First-principles data

r2SCAN+rVV10 gives the (110) surface of RuB2 (Pmmn, No. 59) a work function of 5.39 eV.

As measured, the (100) surface of Rh (Fm-3m) has a work function of 5.11 eV ((100) face). GGA-PBE predicts that the (100) surface of fcc Rh has a work function of 5.08 eV.

Experiment gives NiSi2 (Fm-3m) a work function of 5.03 eV. r2SCAN+rVV10 gives the (331) surface of fluorite-type NiSi2 (non-spin-polarized) a work function of 4.84 eV.

r²SCAN predicts that the (111) surface of Os2ZrAl (Fm-3m, No. 225) has a work function of 3.37 eV.

r2SCAN+rVV10 gives the (001) surface of Ba2AlGe (Pmmn, No. 59) a work function of 2.15 eV.

GGA-PBE predicts that the (10-11) surface of AlB2-type YbB2 has a work function of 2.95 eV.

GGA-PBE predicts that the (110) surface of CoBe (Pm-3m, No. 221) has a work function of 4.96 eV.

r2SCAN+rVV10 predicts that the (110) surface of RaBaPt (F-43m, No. 216) has a work function of 2.39 eV.

r²SCAN gives the (111) surface of YSnGe (Cmcm, No. 63) a work function of 3.88 eV.

r2SCAN+rVV10 gives the (011) surface of BaLaRh2Si2 (Pmma, No. 51) a work function of 1.95 eV.

GGA-PBE predicts that the (111) surface of purple plague (AuAl2) (Fm-3m, No. 225) has a work function of 4.26 eV.

Measurements on Pb (fcc, Fm-3m) find a work function of 4.25 eV (photoelectric emission). GGA-PBE predicts that the (10-11) surface of hcp Pb (P63/mmc, No. 194) has a work function of 3.84 eV.

r2SCAN+rVV10 predicts that the (100) surface of AuIn2 (Fm-3m, No. 225) has a work function of 4.42 eV.

r2SCAN+rVV10 gives the (110) surface of PdPb2 (Fm-3m, No. 225) a work function of 4.08 eV.

GGA-PBE gives the (0001) surface of RbNi3Sn5 (P6/mmm) (no spin) a work function of 1.62 eV.

r²SCAN predicts that the (110) surface of AcGaGe (Imma) has a work function of 3.37 eV.

r2SCAN+rVV10 gives the (010) surface of Ba2Ni3N2 (Cmce, No. 64) a work function of 2.32 eV.

r2SCAN+rVV10 gives the (001) surface of CsIr2P2 (I4/mmm) a work function of 1.61 eV.

r²SCAN gives the (061) surface of AcNiGe2 (Cmcm, No. 63) (non-spin-polarized) a work function of 3.48 eV.

GGA-PBE predicts that the (111) surface of Th3Sn (Pm-3n, No. 223) has a work function of 3.35 eV.

GGA-PBE gives the (111) surface of LiMgHf2Sb2 (P-4m2) a work function of 3.78 eV.

GGA-PBE gives the (10-12) surface of BaCuSi (P63/mmc, No. 194) a work function of 2.98 eV.

r²SCAN gives the (100) surface of Ca2AgSi (C2/m, No. 12) a work function of 2.62 eV.

r²SCAN gives the (110) surface of La3Mg3Ni2Au (Pnma, No. 62) (non-spin-polarized) a work function of 2.93 eV.